Simulation summary

Within r2SCAN+U, a neutral missing oxygen atom in Bi11 La1 O42 Te4 W4 (P1) (O-rich) is found to have a formation energy of 1.56 eV.

Within r2SCAN, frohbergite (iron ditelluride) is found to have a volume of 21.2 Å³ per atom. Experiment gives it a volume of 21.44 Å³/atom (diffraction).

Within r2SCAN+rVV10, a neutral missing tellurium atom in As1 In1 Mg1 Te1 (Pmn2_1) (Te-rich) is found to have a formation energy of 3.22 eV.

Within PBEsol, InP (indium monophosphide) (P4_2/mnm) is found to have a magnetic moment of 0.00 μB per atom.

Within RPBE against the same mixture relaxed again, B26 Li2 Sr3 (Cmmm) (compare: mixture) is found to have an energy in RPBE above the mixture of its competing phases of 41 meV per atom.

A neutral missing silicon atom in B1 Ca6 H3 Mn8 Na2 O45 Si15 (P1) was studied in r2SCAN+U, where its change of the net moment by a vacancy equals 0.00 μB.

Al2 Be1 Ca1 Gd2 O12 Si2 (I4_1/acd) was studied in HSE06, where its volume equals 10.5 Å³ per atom.

Within r2SCAN, Ir1 Mn1 Ru1 Sn1 (F-43m) is found to have a magnetic moment of 0.00 μB per atom.

Within r2SCAN, a neutral missing nitrogen atom in Ca4 N4 Ti1 (P-1) is found to have a change of the net moment by a vacancy of 1 μB.

Within r2SCAN, N33 Ti28 (Fmmm) is found to have a magnetic moment of 0.00 μB per atom.

Ti16Ge8O47Se (P1) was studied in HSEsol, where its magnetic moment equals 0.00 μB per atom.

Within r2SCAN, a neutral missing nitrogen atom in Ga1 N4 Zr6 (Cmcm) (N-rich) is found to have a formation energy of 3.38 eV.